First-principles data

Q: What does rVV10 give for Si$_{2}$Te (Cmcm) (pressure: 2 GPa) (remark: without LO-TO splitting)?
A: The ω$_{max}$(Γ) is 484 cm⁻¹.

Task: estimate the SevenNet-0 (machine-learned potential) result for L10 PtFe (P4/mmm) (remark: without LO-TO splitting).
Answer: ω$_{max}$(Γ) 139 cm⁻¹

Task: estimate the HSE result for intermetallic Ru$_{2}$CoAl$_{3}$ (P4/mmm) (remark: without LO-TO splitting).
Answer: ω$_{max}$(Γ) 395 cm⁻¹

Q: What does BEEF-vdW give for intermetallic Ca$_{2}$InNi$_{2}$ (Immm) (remark: without LO-TO splitting)?
A: The ω$_{max}$(Γ) is 187 cm⁻¹.

Task: estimate the HSE result for Cs2AgIrCl6 (P-3m1, trigonal) (remark: without LO-TO splitting).
Answer: ω$_{max}$(Γ) 313 cm⁻¹

Q: What does PET-OMat-S (machine-learned potential) give for Ti$_{3}$NbCN$_{3}$ (P3m1) (remark: without LO-TO splitting)?
A: The ω$_{max}$(Γ) is 651 cm⁻¹.

Task: estimate the r²SCAN result for SrCdS2O8 (R-3) (remark: without LO-TO splitting).
Answer: ω$_{max}$(Γ) 1172 cm⁻¹

Q: What does LDA give for 1T-TiS2 (P-3m1) (+2% uniaxial strain along [11-20]) (remark: without LO-TO splitting)?
A: The ω$_{max}$(Γ) is 384 cm⁻¹.

Q: What does r²SCAN give for intermetallic Ta$_{2}$W (I4/mmm) (remark: without LO-TO splitting)?
A: The ω$_{max}$(Γ) is 175 cm⁻¹.

Q: What does GGA-PBEsol give for Pd5Ge2Si3 (P4/mmm) (remark: without LO-TO splitting)?
A: The ω$_{max}$(Γ) is 311 cm⁻¹.

Task: estimate the GGA-PBEsol result for yttrium silver selenide (YAgSe$_{2}$) (C2/m) (biaxially strained by -1% in the (010) plane) (remark: without LO-TO splitting).
Answer: ω$_{max}$(Γ) 206 cm⁻¹

Task: estimate the PET-OMat-S+D3(BJ) (machine-learned potential) result for In3B2As5 (Imm2) (remark: without LO-TO splitting).
Answer: ω$_{max}$(Γ) 591 cm⁻¹

Task: estimate the HSE06+D3 result for YHBrI (P6$_{3}$mc) (remark: without LO-TO splitting).
Answer: ω$_{max}$(Γ) 1021 cm⁻¹

Q: What does r²SCAN give for ScLaPt2Al2 (P-3m1) (remark: without LO-TO splitting)?
A: The ω$_{max}$(Γ) is 330 cm⁻¹.

Task: estimate the GGA-PBEsol result for Ca$_{2}$Na$_{2}$PAs (P4mm) (remark: without LO-TO splitting).
Answer: ω$_{max}$(Γ) 256 cm⁻¹

Task: estimate the BEEF-vdW result for strontium carbide (SrC$_{2}$) (P4$_{2}$/mnm) (remark: without LO-TO splitting).
Answer: ω$_{max}$(Γ) 1884 cm⁻¹
When SrC2 (I4/mmm) is measured, the highest zone-centre phonon is 1847 cm⁻¹ (powder, Raman).